At the r2SCAN meta-GGA level, BiKMg (P4/nmm, #129) shows a V/N of 33.5 A^3/atom.
According to r2SCAN meta-GGA, BLaO6W (P21, #4) has a V/N of 12.8 A^3/atom.
At the r²SCAN+U+rVV10 level, CrNbO6Ti (Pc, #7) shows a V/N of 10.7 A^3/atom.
According to HSE06 hybrid DFT, Al4C4Ge (P63mc, #186) has a V/N of 11.5 A^3/atom.
According to r²SCAN+rVV10, Ca3MoO6 (P21/c, #14) has a V/N of 12.7 A^3/atom.
According to r2SCAN meta-GGA, Zr2CoCuGe2 (Pmc21) has a V/N of 15.9 A^3/atom.
At the r2SCAN meta-GGA level, Ag16BeGe8Mg7O32 (I-4, #82) (spin polarisation off) shows a V/N of 13.5 A^3/atom.
According to r²SCAN+rVV10, TlTaBr3Cl3 (R3m) has a V/N of 31.9 A^3/atom.
According to r2SCAN meta-GGA, O10P2Sn5 (P-1, #2) has a V/N of 17.5 A^3/atom.
At the r²SCAN+rVV10 level, CaHI (P4/nmm, #129) shows a V/N of 23.5 A^3/atom. In experiments on it, the volume is 24.70 Å³/atom (diffraction).
At the HSEsol level, In2TiO5 (Pnma) shows a V/N of 11.5 A^3/atom.
According to r2SCAN meta-GGA, Pt4Si (Cmmm) has a V/N of 15.4 A^3/atom.
At the r2SCAN meta-GGA level, GeO18W6 (Amm2, #38) shows a V/N of 14.6 A^3/atom.
According to r2SCAN meta-GGA, As2MnO2Sr2Zn2 (I4/mmm, #139) has a V/N of 17.7 A^3/atom.
According to r2SCAN meta-GGA, Cu72SbSi23 (P-6m2, #187) (spin polarisation off) has a V/N of 11.8 A^3/atom.
At the r2SCAN meta-GGA level, Ga2Sc (P6/mmm, #191) shows a V/N of 17.5 A^3/atom. When Ga2Sc (Imma) is measured, the volume is 18.06 Å³/atom (diffraction).
At the r2SCAN meta-GGA level, AgO4PZn (P63, #173) shows a V/N of 13.2 A^3/atom. In the lab, AgO4PZn (P21/c) shows a volume of 14.08 Å³/atom (296 K, diffraction).
At the r²SCAN+rVV10 level, Al2O6Sr3 (P21/c, #14) shows a V/N of 16.5 A^3/atom.
At the optB86b-vdW level, GeSe3Si (C2/m, #12) shows a V/N of 24.9 A^3/atom.
At the r2SCAN meta-GGA level, BiO4Sb (I41/a, #88) shows a V/N of 13.6 A^3/atom. Measurements on BiO4Sb (C2/c) find a volume of 12.86 Å³/atom (293 K, diffraction).
At the r2SCAN meta-GGA level, orthorhombic O3PbSr (spin polarisation off) shows a V/N of 14.8 A^3/atom. In experiments on O3PbSr (Pnma), the volume is 14.54 Å³/atom (diffraction).
According to HSEsol, chalcopyrite BeSiAs2 (I-42d) has a V/N of 18.5 A^3/atom.
According to r²SCAN+U, CaFe3Si4O12 (C2) has a V/N of 11.2 A^3/atom.
According to r2SCAN meta-GGA, CdNiAlO4 (C2/c) has a V/N of 10.7 A^3/atom.
At the r²SCAN+rVV10 level, Au5InSr (I-4m2, #119) shows a V/N of 20.4 A^3/atom.
At the r2SCAN meta-GGA level, Li4CrO5 (P-1) shows a V/N of 8.3 A^3/atom.
At the r2SCAN meta-GGA level, BiO6SbW (C2, #5) shows a V/N of 14.1 A^3/atom.
At the r2SCAN meta-GGA level, Ta5Ni (C2/m) shows a V/N of 16.9 A^3/atom.
At the r2SCAN meta-GGA level, chalcopyrite CuGaS2 (spin polarisation off) shows a V/N of 18.6 A^3/atom. As measured, CuGaS2 (I-42d) has a volume of 18.72 Å³/atom (diffraction).
According to r2SCAN meta-GGA, half-Heusler LuPtSb (F-43m) has a V/N of 22.8 A^3/atom.
At the r²SCANh level, Pt7Sn8ReS8 (P1) shows a V/N of 19.5 A^3/atom.
At the r2SCAN meta-GGA level, C28OY16 (P1, #1) (spin polarisation off) shows a V/N of 14.3 A^3/atom.